Calculations on rhombohedral MgB₉N [R3̄m, No. 166] with an optimally tuned hybrid yield a computed E_gap of 2.6 eV. Calculations on the (001) surface of Nd2CoSb4 [P-4m2] with r2SCAN+rVV10 yield a surface energy of 1.0 J/m^2. With r2SCAN+rVV10, we obtain for monoclinic In₂Se₅ [C2/m, No. 12] a barrier height for layer gliding of 2.48 meV Å⁻² and an interlayer sliding barrier (at the harder gap if there are two) of 2.48 meV Å⁻². With r2SCAN+D4, we obtain for trigonal Er₂AsBr₂ [P3̄m1, No. 164] (remark: 4f moments left out) a net magnetization of 0.0 Bohr magnetons per atom. Calculations on the (112̄0) surface of rhombohedral InAsTe₃ [R3m, No. 160] with r2SCAN+rVV10 yield a surface energy of 0.4 J/m^2. With HSEsol, we obtain for orthorhombic BaSeF [Cmce, No. 64] a cell volume per atom of 25 Å³/atom. With r2SCAN, we obtain for the (102) surface of ZrTiZn2 [P4/mmm] a surface energy of 2.0 J/m^2. With r2SCAN, we obtain for orthorhombic AlY₂Ge [Amm2, No. 38] a modulus of rigidity of 56 GPa and an E-modulus of 135 GPa. With r2SCAN, we obtain for monoclinic In₃Rh₇ [P2₁/m, No. 11] a net magnetization of 0.0 Bohr magnetons per atom. With r2SCAN+rVV10, we obtain for the (110) surface of monoclinic BiAg₃Te₄ [C2/m, No. 12] a workfunction of 5.1 eV. Calculations on orthorhombic NbSi [Cmcm, No. 63] with r2SCAN+rVV10 yield a net magnetization of 0.0 Bohr magnetons per atom. With r2SCANh, we obtain for cubic ZnLiN [F4̄3m, No. 216] a cell volume per atom of 10 Å³/atom. When it is measured, the volume is 9.67 Å³/atom (diffraction).